First-principles data

With r²SCAN, we obtain for KNO3 phase IV (Pnma) a rms displacement along one axis at 298 K (K) of 0.170 Å, a rms displacement along one axis at 298 K (N) of 0.157 Å and a rms displacement along one axis at 298 K (O) of 0.209 Å.

Calculations on Rb3Ta(O2)4 (I-42m) with r²SCAN (remark: without LO-TO splitting) yield a top optical phonon of 901 cm-1. In the lab, it shows a highest zone-centre phonon of 831 cm⁻¹ (powder, room-temperature Raman).

Calculations on MnRhTiSe4 (Cm) (at 300 K) with r²SCAN yield a median free path (heat carriers) of 11 nm, a median speed (heat carriers) of 2.1 km/s and a median lifetime (heat carriers) of 4.7 ps.

With r2SCAN+rVV10 and r2SCAN, we obtain for triclinic MgGa2Te3Se (P1) a largest shear thickness coupling k2 of 0.6 %, a largest clamped film e31f of 0.13 C/m² and a largest harvesting figure of 0.18 GPa.

Calculations on orthorhombic Sr2ScGaS5 (Cmc2_1) with r²SCAN (remark: signs depend on the cell's orientation) yield a Pockels coefficient (r42) of -1.58 pm/V, a Pockels coefficient (r23) of -1.31 pm/V, a Pockels coefficient (r13) of 1.21 pm/V, a Pockels coefficient (r51) of 1.07 pm/V and a Pockels coefficient (r33) of -0.92 pm/V.

With r²SCAN, we obtain for CaSn(CO3)2 (R-3) a nearest neighbours (C–O) of 1.29 Å, a nearest neighbours (Ca–O) of 2.34 Å and a nearest neighbours (Sn–O) of 2.53 Å.

With r2SCAN + spin-orbit coupling, we obtain for hole carriers in orthorhombic Sc2TiO5 (Cmc2_1) a highest power factor over relaxation time (300 K) of 12 ×10¹⁰ W/(m K² s), a highest power factor over relaxation time (600 K) of 27 ×10¹⁰ W/(m K² s) and a highest power factor over relaxation time (900 K) of 34 ×10¹⁰ W/(m K² s).

With HSE06 + spin-orbit coupling, we obtain for hole carriers in cubic Bi12SnO20 (I23) a highest power factor over relaxation time (300 K) of 11 ×10¹⁰ W/(m K² s), a highest power factor over relaxation time (600 K) of 26 ×10¹⁰ W/(m K² s) and a highest power factor over relaxation time (900 K) of 33 ×10¹⁰ W/(m K² s).